First-principles data

With DFT (LDA), we obtain for orthorhombic CsNbWO6 (space group Imma) (+3% biaxial strain parallel to (100)) a reciprocal of the direction-averaged inverse hole effective mass of 1.572 m_0.
Calculations on monoclinic ordered Ga0.5Al0.5Sb (space group C2/m) with DFT (LDA) (remark: without LO-TO splitting) yield a highest Γ-point phonon frequency of 258 cm^-1.
Calculations on orthorhombic Y2ScAsN4 (space group Pmm2) (4 GPa) with DFT-PBE yield an a of 3.897 Å, a unit-cell parameter b of 4.723 Å, a unit-cell parameter c of 6.588 Å, a ρ_calc of 4.844 g/cc, a mean nearest-neighbour (NN) spacing of 2.186 Å and a minimum distance from N to its nearest neighbors of 2.146 Å.
Calculations on orthorhombic In4B4As3Sb5 (space group Pmm2) (-0.75% [100] uniaxial strain) with DFT-PBEsol yield a density of states within about 0.4 eV of the Fermi energy of 0.211 states/eV per atom, a strain energy of 0.247 meV/atom and a σ_uniaxial (tensile > 0) of -0.191 GPa.
With DFT (LDA), we obtain for tetragonal CsYCdN2 (space group P-4m2) a calculated minimum direct band gap of 1.344 eV.
Calculations on Mg2GeZn2O5 (space group R3m) with PW91 yield an E_form of -1.8 eV per atom.
With HSE06@PBE, we obtain for Bi2OSe2 (space group P4/nmm) a calculated minimum direct band gap of 1.016 eV.
Calculations on CrN (space group I4/mmm) with DFT-PBEsol yield a density of states within about 0.4 eV of the Fermi energy of 0.793 states/eV per atom, a G_Hill of 142.6 GPa, a modulus of elasticity (Hill average) of 363.7 GPa, a polycrystalline Poisson's ratio ν (Hill average) of 0.276, an isotropic aggregate VP of 8.413 km/s and a polycrystalline transverse sound velocity of 4.683 km/s. Experiment gives CrN (B1-NaCl, Fm-3m) a Young's modulus of 400 GPa. Experiment gives CrN (Fm-3m) a Poisson's ratio of 0.22 (film).
With hybrid DFT (HSE06), we obtain for trigonal ordered Ga0.5Al0.5N (space group P3m1) (P3m1 chemical order, 33% hetero-pairs) a calculated electronic band gap of 4.1 eV.
With DFT-PBE, we obtain for orthorhombic titanium orthosilicate (TiSiO4) (space group Cmmm) (+0.8% biaxial strain parallel to (010)) a strain energy of 2.423 meV/atom and an avg. in-plane stress (+ = tension) of 5.586 GPa.
With DFT-PBE, we obtain for BaGaGeH (space group P3m1) an a of 4.374 Å, a unit-cell parameter c of 5.231 Å and a ρ_calc of 5.378 g/cc. Experimentally, it has a = 4.334, c = 5.189 Å (diffraction).
With PET-OMat-S (machine-learned potential), we obtain for orthorhombic GaAl2Sb3 (space group Imm2) a cell volume per atom of 30 Å^3/atom.
Calculations on anatase (titania) (+2% biaxial strain parallel to (001)) with DFT-PBEsol yield a cell volume per atom of 11 Å^3/atom. In the lab, unstrained TiO2 (I41/amd) shows a volume of 11.36 Å³/atom (diffraction).
With DFT (r2SCAN), we obtain for orthorhombic ZrNb2N3 (space group Immm) a maximum first-shell Zr–neighbour separation r_max of 2.220 Å.
Calculations on Heusler VFe2Al (+1% biaxial strain parallel to (110)) with DFT-PBE yield a strain energy of 3.094 meV/atom and an avg. in-plane stress (+ = tension) of 4.261 GPa.
With DFT-PBEsol, we obtain for orthorhombic Mg3Cu5 (space group C222) (uniaxially strained by +2% along [001], zero transverse strain) a density of states within about 0.2 eV of the Fermi energy of 0.317 states/eV per atom, a strain energy of 2.419 meV/atom and a σ_uniaxial (tensile > 0) of 3.097 GPa.